Simulation summary

crystal; space group; system; experiment; theory; remark; result
Sc2Hf3ZrC3N3; Pmma; (001) surface, slab: large; -; r2SCAN meta-GGA; -; CO adsorption energy (r2SCAN) -0.71 eV
orthorhombic CsSrRu4As4 (010); Cmmm; -; -; r2SCAN meta-GGA; -; workfunction 1.6 eV
tetragonal Zn16PbGe7Si8As32; P-4; spin-restricted; -; r2SCANh; -; density ρ 5.14 g cm⁻³
α-AgSbS2; C2/c; Pd on Ag's site; -; the study of a defect (r2SCAN+rVV10, against HSE06's band edges); -; E_f(defect) at E_F = (E_V + E_C)/2 for the most favorable chemical potentials 1.06 eV
CaBe2As2; I4/mmm; -; -; r2SCAN+rVV10; -; mean atomic volume 17 Å³ per atom
orthorhombic V2SiO5; Fddd; -; -; r2SCAN+U; -; mean atomic volume 11 Å³ per atom
LiCaYMg3N4; Pc; -; -; r2SCAN meta-GGA; -; formation enthalpy -1.1 eV/atom
trigonal aluminum orthotantalate; P3_121; -; -; HSE06 hybrid DFT; -; computed minimum direct energy gap 6.58 eV
hexagonal TaWGe; P-62m; -; -; r2SCAN meta-GGA; -; "density ρ 15.20 g cm⁻³; ΔE vs. competing phases 66 meV per atom; E_coh per atom 6.76 eV/atom; density of states at the Fermi level 0.28 per eV per atom"
Heusler MgNi2In; -; -; -; r2SCAN meta-GGA; -; computed bandgap energy 0.0 eV
tetragonal ordered Cs1.5K0.5AuBr; P4/mmm; -; -; r2SCAN+rVV10; -; computed bandgap energy 1.1 eV
TlLa3O6; Ia-3; -; -; derived from HSE06, and from the study of doping limits (r2SCAN, against HSE06's band edges); -; separation of the n-type and p-type Fermi-level pinning energies 0.32 eV
tetragonal ordered RhIn0.5Al0.5; P4/mmm; -; -; r2SCAN+rVV10; -; mean atomic volume 15 Å³ per atom
orthorhombic ordered Ta0.5Nb0.5B; Amm2; -; -; r2SCAN meta-GGA; -; bulk modulus 287 GPa
orthorhombic ordered BaGe0.5Si0.5N2; Cmc2_1; -; -; r2SCAN meta-GGA; -; mean atomic volume 16 Å³ per atom
AgVP2S6; P2/c; -; -; r2SCAN+rVV10; -; "density ρ 3.35 g cm⁻³; ΔE vs. competing phases -16 meV per atom; E_coh per atom 3.90 eV/atom"
cubic ScPtAs; F-43m; -; -; HSE06 hybrid DFT; -; computed bandgap energy 0.0 eV
Co6Ni5Te2; P4mm; -; -; r2SCAN meta-GGA; -; formation enthalpy 0.0 eV/atom
monoclinic Ni12Zn9Sn2Ge; Cm; -; -; r2SCAN meta-GGA; -; mean atomic volume 12 Å³ per atom
tetragonal Ca5Mg4V6O24; I4_122; -; -; HSE06 hybrid DFT; -; formation enthalpy -2.9 eV/atom
Cs2NaLi4SbTe2; I4/mmm; -; -; HSE06+D3; -; mean atomic volume 26 Å³ per atom
hexagonal Dy3Co11B4; P6/mmm; -; -; r2SCAN meta-GGA; -; "density ρ 9.28 g cm⁻³; ΔE vs. competing phases 36 meV per atom; density of states at the Fermi level 0.64 per eV per atom"
cubic strontium zirconium trioxide; -; -; SrZrO3 (Pnma): volume = 13.79 Å³/atom (diffraction); r2SCAN+rVV10; -; mean atomic volume 14 Å³ per atom
trigonal RhCu3H (0001); P3m1; -; -; r2SCAN meta-GGA; on the RhCu3 side of (0001), next to Rh; "energy barrier for dissociating gaseous CH4 on the surface (r²SCAN) 0.50 eV; r²SCAN barrier height ΔE‡ for dissociating adsorbed CH4 0.69 eV; energy of the CH4 dissociation transition state with the r2SCAN functional 0.50 eV"
tetragonal RaHfS3; I4/mcm; -; -; r2SCAN+rVV10; -; "density ρ 6.66 g cm⁻³; ΔE vs. competing phases -14 meV per atom; E_coh per atom 5.65 eV/atom"
triclinic disilver telluride; P1; -; Ag2Te (P21/c): volume = 22.61 Å³/atom (diffraction); r2SCAN+rVV10; -; mean atomic volume 24 Å³ per atom
RhCu9Al8; P-3m1; neutral Cu vacancy, Cu-rich; -; r2SCAN meta-GGA; -; E_form 0.1 eV
triclinic SnTaS3; P-1; -; -; r2SCAN+rVV10; -; "density ρ 5.92 g cm⁻³; ΔE vs. competing phases 32 meV per atom; E_coh per atom 5.11 eV/atom; density of states at the Fermi level 0.44 per eV per atom"
orthorhombic Fe2Ga5N7 (051); Imm2; -; -; r2SCAN meta-GGA; may be polar; surface energy 2.3 J m⁻²
monoclinic Ta4Mo9As4; C2/m; spin-restricted; -; r2SCAN meta-GGA; -; "density ρ 10.99 g cm⁻³; E_coh per atom 5.73 eV/atom; density of states at the Fermi level 0.554 per eV per atom"
trigonal CuZnTi4N3; P3m1; -; -; OFR2; -; magnetic moment 0.0 μB per atom
tetragonal Zr8Nb8SnSb7; P4mm; -; -; r2SCAN meta-GGA; -; mean atomic volume 21 Å³ per atom